DFT results

ordered ZnS0.5Te0.5 (P3m1) by DFT (PBEsol) => C33 115.6 GPa, C44 22.59 GPa, Voigt-Reuss-Hill Poisson ratio ν_VRH 0.305, polycrystalline longitudinal sound velocity 4.336 km/s, speed of sound (shear waves, polycrystal) 2.295 km/s, Debye temperature (elastic) 266.8 K
alpha-quartz silica (P3221) by DFT (PBE) => cell volume per atom 13.4 Å3/atom [measured: volume = 12.56 Å³/atom (diffraction)]
ordered Ge0.25Sn0.75O2 (R3m) by AM05 => formation energy per atom -1.08 eV per atom
Al2YLaO6 (I-42m) by r2SCAN meta-GGA => calculated VBM–CBM gap 4.19 eV